DFT results

formula & symmetry & system & lab value & theory & remark & theoretical band gap [eV] \\
\hline
hafnium niobium nitride HfNbN & P4/nmm & - & - & optB88-vdW & - & 0.00 \\
HfTiCu intermetallic & P4/nmm & (100) face, 7.6 Å thick & - & r²SCAN+D3(BJ)-ATM & - & 0.00 \\
TlAgSnFCl$_5$ & Imm2 & - & - & r²SCAN0 & - & 3.97 \\
ScFeRuCP & Cmc2$_1$ & - & - & PBEsol+DMFT & - & 0.00 \\
Ta$_4$Rh intermetallic & I4/m & - & - & DFT-r2SCAN & - & 0.00 \\
scandium nickel carbide ScNiC$_2$ & - & (100) slab, about 8 Å thick, with cobalt in place of the outermost nickel & - & DFT-HSE06 & - & 0.00 \\
ordered MgS$_{0.25}$Te$_{0.75}$ & Cm & - & - & DFT (LDA) & - & 1.72 \\
SrYCuSTe$_2$ & Cmcm & - & - & B3LYP & - & 1.79 \\
Mg$_3$Y$_2$ intermetallic & P4/mmm & (110) face, 7.9 Å thick & - & DFT-r2SCAN & - & 0.00 \\
In5P3As2 & R-3m & (11-20) surface, 5.8 Å film & In5P3As2 (alloy, F-43m): band gap 0.93 eV (film, 4 K, photoluminescence) & DFT (LDA) & - & 0.00 \\
YAgSe2 & P212121 & (001) surface, 6.8 Å film & - & HSE03 & - & 3.01 \\
Ca$_2$Au$_2$AsSb & P3m1 & (11$\bar{2}$0) face, 4.5 Å thick & - & MVS & - & 1.05 \\
Ca$_2$CuO$_2$Cl$_2$ & I4/mmm & (100) face, 5.7 Å thick & bulk Ca2CuO2Cl2 (I4/mmm): optical gap 2.04 eV (charge-transfer peak in steady-state reflectivity at room temperature) & DFT-HSE06 & - & 0.00 \\
YSc$_2$Ti$_3$Pt$_3$ intermetallic & Amm2 & - & - & DFT-HSE06 & - & 0.00 \\
CaIrIn$_2$ intermetallic & Cmcm & (001) face, 8.0 Å thick & - & GAM & - & 0.00 \\
Pb$_3$Sn$_3$S$_2$Se$_4$ & P$\bar{3}$m1 & - & - & DFT-r2SCAN & doubtful: the gap is so narrow that the bands may be crossed or inverted & 0.06 \\
bismuth telluride Bi$_2$Te$_3$ & R3m & free-standing 2D crystal, number of layers: 1 & Bi2Te3 (rhombohedral tetradymite, R-3m): band gap 0.14 eV (film, 10 layers, 300 K, ARPES) & HSE06+D3 & - & 1.32 \\
Y$_2$Ni$_3$Cu intermetallic & P6$_3$/mmc & - & - & r²SCAN+rVV10 & - & 0.00 \\
Cd$_2$ZnSSe$_2$ & Cmc2$_1$ & (110) face, 12.4 Å thick & - & DFT-HSE06 & - & 1.84 \\
hafnium zirconium vanadium selenide HfZrVSe$_6$ & R3 & - & - & rev-vdW-DF2 & - & 0.00 \\
Cs2CaCd2S4 & C2/m & (010) surface, 4.2 Å film & - & HSE12 & - & 3.05 \\
Au$_3$Ag$_2$ intermetallic & I4/mmm & (110) face, 6.1 Å thick & - & DFT-HSE06 & - & 0.00 \\
molybdenum indium oxide MoInO$_4$ & Cmmm & - & - & HISS & - & 2.91 \\
silver copper fluoride AgCuF$_6$ & R$\bar{3}$ & - & - & HISS & - & 3.43 \\
beryllium ruthenium silicide BeRuSi & Fmm2 & - & - & DFT-PBEsol & doubtful: it relaxed to a cell whose proportions differ from the given one's by over 8% & 0.00 \\
NbWS4 & Cm & - & - & rev-vdW-DF2 & - & 0.00 \\
radium gallium arsenide RaGaAs & P3m1 & - & - & DFT-HSE06 & - & 0.59 \\
ordered Sn$_{0.25}$Si$_{0.75}$ & Imm2 & (010) face, H-capped slab of thickness 13.2 Å & - & N12-SX & - & 1.04 \\
BaPtIn$_3$ intermetallic & P4/nmm & (100) face, 7.2 Å thick & - & HSE12s & - & 0.00 \\
CuSbTe & Pnma & (110) face, 8.2 Å thick & - & HSEsol & - & 0.99 \\
VPt$_8$ intermetallic & I4/mmm & (110) face, 5.9 Å thick & - & HSEsol & - & 0.00 \\
SnGe$_2$Si$_2$C & Cm & - & - & DFT-HSE06 & - & 0.00 \\